Calculated properties

At the DFT-r2SCAN level, Fe$_{3}$Al$_{2}$Si$_{3}$ (P-1) shows a calculated smallest direct gap of 0.43 eV. As measured, Fe3Al2Si3 (P-1) has a band gap of 0.18 eV (polycrystal, Arrhenius plot of resistivity).
According to DFT-r2SCAN, Au$_{4}$InBi (F-43m) has a net magnetic moment μ of 0.0 μB/atom.
At the DFT-r2SCAN level, Y$_{3}$PS$_{3}$ (R3c) shows a ρ of 4.44 g/cm3, an E$_{compound}$ − E$_{competing}$ phases of 65 meV/atom and a cohesive energy of the solid of 5.71 eV atom⁻¹.
At the PBE+U level, K$_{3}$CoF$_{6}$ (Fm-3m) shows an E$_{f}$ of -2.7 eV atom⁻¹.
At the DFT-r2SCAN level, LiNiSb (F-43m) shows a net magnetic moment μ of 0.0 μB/atom.
According to r2SCAN+U, Li2Co3O6 (C2/m) has an E$_{f}$ of -1.5 eV atom⁻¹.
According to DFT-r2SCAN, U$_{2}$ReIr (Pmm2) has a bulk modulus B of 155 GPa.
According to PBEsol+DMFT at 600 K with a fixed double counting, paramagnetic, Ba2FeO4 (Cmce) (double counting: fixed, kelvin: 600) has a DMFT gap in the paramagnetic phase of 0.0 eV, a maximum single-axis long-lived local moment of the paramagnetic phase from DMFT of 3.4 μ_B and a largest unscreened (instantaneous) local moment along one axis within DMFT of 3.58 μ_B.